Computed values

crystal & symmetry & case & lab value & method & off-diagonal share of the lattice thermal conductivity at 300 K in an MLIP-based BTE calculation [%] & relative weight of the four-phonon channel in the scattering of phonons that carry heat, from MLIP-based Boltzmann transport at 300 K [%] & Λ$_{50}$ at 300 K (phonon BTE, MLIP) [nm] & BTE-calculated a-axis lattice thermal conductivity κ$_{L}$ at T = 300 K using a machine learning potential (MLP) [W/(m·K)] & lattice contribution to the thermal conductivity along b at 300 K (Boltzmann transport, ML interatomic potential) [W/(m·K)] & κ$_{L}$ along c at 300 K (MLIP-BTE) [W/(m·K)] \\
\hline
AgSi2P3 & Imm2 & temperature: 300 & - & Boltzmann equation in PET-MAD, on a structure that the potential relaxed and DFT didn't & 0.96 & 12.1 & 120.9 & 9.47 & 10.18 & 9.24 \\
InZnPSe & R3m & temperature: 300 & - & Boltzmann equation in PET-MAD, on a structure that the potential relaxed and DFT didn't & 0.46 & 18.0 & 117.4 & 15.87 & 15.87 & 13.85 \\
BeZnS$_{2}$ & I$\bar{4}$2d & temperature: 300 & - & Boltzmann equation in PET-MAD, on a structure that the potential relaxed and DFT didn't & 0.69 & 6.6 & 206.3 & 19.87 & 19.87 & 18.49 \\
TiMgTeO$_{6}$ & P4$_{2}$nm & temperature: 300 & - & Boltzmann equation in PET-MAD, on a structure that the potential relaxed and DFT didn't & 3.65 & 2.7 & 59.1 & 13.31 & 13.31 & 13.56 \\
ordered K$_{0.5}$Na$_{0.5}$Sn$_{0.5}$Si$_{1.5}$As$_{3}$ & C2/c & temperature: 300 & - & Boltzmann equation in PET-MAD, on a structure that the potential relaxed and DFT didn't & 29.17 & 13.9 & 8.4 & 0.99 & 0.94 & 0.39 \\
VLu$_{3}$O$_{6}$ & Ia$\bar{3}$ & temperature: 300 & - & Boltzmann equation in PET-OMat, on a structure that the potential relaxed and DFT didn't & 24.24 & 2.9 & 17.5 & 3.11 & 3.11 & 3.11 \\
ordered In$_{0.2}$Ga$_{0.8}$N & I$\bar{4}$ & temperature: 300 & In0.2Ga0.8N (alloy, P63mc): thermal conductivity = 4.7 W/(m K) (film, doped, 125 nm, along c, 295 K, time-domain thermoreflectance) & Boltzmann equation in PET-MAD, on a structure that the potential relaxed and DFT didn't & 0.00 & 4.0 & 259.7 & 75.53 & 75.53 & 72.68 \\
PtSiS & Pmn2$_{1}$ & temperature: 300 & - & Boltzmann equation in PET-MAD, on a structure that the potential relaxed and DFT didn't & 0.09 & 3.4 & 178.8 & 36.37 & 20.38 & 34.48 \\
Lu2WO6 & C2/c & temperature: 300 & - & Boltzmann equation in PET-MAD, on a structure that the potential relaxed and DFT didn't & 37.98 & 6.1 & 3.8 & 1.51 & 1.31 & 1.83 \\
Y$_{2}$CTe & Fd$\bar{3}$m & temperature: 300 & - & Boltzmann equation in PET-MAD, on a structure that the potential relaxed and DFT didn't & 14.50 & 7.4 & 24.3 & 2.18 & 2.18 & 2.18 \\
VMg$_{2}$O$_{3}$ & P$\bar{3}$m1 & temperature: 300 & - & Boltzmann equation in PET-OMat, on a structure that the potential relaxed and DFT didn't & 1.64 & 11.5 & 17.9 & 22.27 & 22.27 & 17.80 \\
PtNiO$_{4}$ & P2/m & temperature: 300 & - & Boltzmann equation in PET-MAD, on a structure that the potential relaxed and DFT didn't & 0.35 & 3.4 & 72.5 & 26.43 & 55.65 & 29.48 \\
GaCs$_{3}$OS$_{2}$ & P2$_{1}$/c & temperature: 300 & - & Boltzmann equation in PET-MAD, on a structure that the potential relaxed and DFT didn't & 33.46 & 12.1 & 12.4 & 0.43 & 0.38 & 0.43 \\
TiPt$_{2}$O$_{6}$ & Pbcn & temperature: 300, grain: 50 & - & Boltzmann equation in PET-MAD, on a structure that the potential relaxed and DFT didn't & 1.34 & 2.8 & 137.1 & 28.04 & 22.31 & 31.86 \\
calcium metavanadate & C2/m & temperature: 300 & - & Boltzmann equation in PET-MAD, on a structure that the potential relaxed and DFT didn't & 15.13 & 24.9 & 2.8 & 1.58 & 5.13 & 2.33 \\
BeCa$_{2}$Sb$_{2}$ & Ibam & temperature: 300, grain: 50 & - & Boltzmann equation in PET-MAD, on a structure that the potential relaxed and DFT didn't & 2.38 & 6.0 & 42.3 & 3.79 & 3.26 & 4.13 \\
BiKTeSe & R3m & temperature: 300 & - & Boltzmann equation in PET-MAD, on a structure that the potential relaxed and DFT didn't & 16.99 & 10.5 & 6.5 & 1.30 & 1.30 & 0.78 \\
GaZn$_{2}$CuTe$_{4}$ & I$\bar{4}$2m & temperature: 300 & - & Boltzmann equation in PET-MAD, on a structure that the potential relaxed and DFT didn't & 0.76 & 16.1 & 186.6 & 12.85 & 12.85 & 12.99 \\
ordered BeSn$_{0.5}$Ge$_{0.5}$As$_{2}$ & I$\bar{4}$ & temperature: 300 & - & Boltzmann equation in PET-MAD, on a structure that the potential relaxed and DFT didn't & 0.25 & 5.6 & 256.7 & 29.34 & 29.34 & 25.17 \\
Sc$_{3}$Cu$_{3}$Te$_{2}$Se$_{4}$ & P31m & temperature: 300 & - & Boltzmann equation in PET-MAD, on a structure that the potential relaxed and DFT didn't & 10.00 & 11.0 & 49.9 & 2.61 & 2.61 & 1.89 \\
K3ScSb2 & Ibam & temperature: 300 & - & Boltzmann equation in PET-MAD, on a structure that the potential relaxed and DFT didn't & 13.61 & 14.3 & 12.0 & 0.65 & 0.63 & 1.25 \\
Pb$_{6}$Tl$_{6}$CdCs$_{6}$ & R$\bar{3}$ & temperature: 300 & - & Boltzmann equation in PET-MAD, on a structure that the potential relaxed and DFT didn't & 34.60 & 13.2 & 22.0 & 0.19 & 0.19 & 0.20 \\
LiMg4BN4 & P4/mmm & temperature: 300, grain: 20 & - & Boltzmann equation in PET-MAD, on a structure that the potential relaxed and DFT didn't & 1.07 & 7.1 & 91.8 & 34.52 & 34.52 & 20.28 \\
CrGaF$_{6}$ & P312 & temperature: 300 & - & Boltzmann equation in PET-OMat, on a structure that the potential relaxed and DFT didn't & 2.67 & 6.1 & 37.6 & 9.56 & 9.56 & 14.88 \\
La$_{2}$CaC$_{6}$ & P2$_{1}$/c & temperature: 300 & - & Boltzmann equation in PET-MAD, on a structure that the potential relaxed and DFT didn't & 10.30 & 16.7 & 16.5 & 2.93 & 2.11 & 2.66 \\
Be$_{9}$S$_{10}$ & C2 & temperature: 300 & - & Boltzmann equation in PET-MAD, on a structure that the potential relaxed and DFT didn't & 0.62 & 4.8 & 119.3 & 67.54 & 69.99 & 38.57 \\
GaCuGe$_{2}$P$_{4}$ & I$\bar{4}$2m & temperature: 300 & - & Boltzmann equation in PET-MAD, on a structure that the potential relaxed and DFT didn't & 0.44 & 14.4 & 398.2 & 38.19 & 38.19 & 36.41 \\
LaMg2SbO6 & R3 & temperature: 300 & - & Boltzmann equation in PET-MAD, on a structure that the potential relaxed and DFT didn't & 6.72 & 5.2 & 51.3 & 4.68 & 4.68 & 4.26 \\
Cd$_{2}$YBaLi$_{2}$NaSb$_{4}$ & P2$_{1}$/m & temperature: 300 & - & Boltzmann equation in PET-MAD, on a structure that the potential relaxed and DFT didn't & 25.78 & 23.4 & 19.2 & 0.84 & 1.03 & 0.69 \\
Zn3BeSe4 & P-4m2 & temperature: 300 & - & Boltzmann equation in PET-MAD, on a structure that the potential relaxed and DFT didn't & 0.57 & 9.5 & 165.5 & 17.31 & 17.31 & 14.04 \\
VCuO$_{2}$ & R$\bar{3}$m & temperature: 300, grain: 50 & - & Boltzmann equation in PET-OMat, on a structure that the potential relaxed and DFT didn't & 1.19 & 17.7 & 17.0 & 12.87 & 12.87 & 22.57 \\
UMnSrBaO$_{6}$ & P2$_{1}$ & temperature: 300 & - & Boltzmann equation in PET-OMat, on a structure that the potential relaxed and DFT didn't & 23.83 & 8.8 & 10.6 & 1.92 & 1.89 & 1.65 \\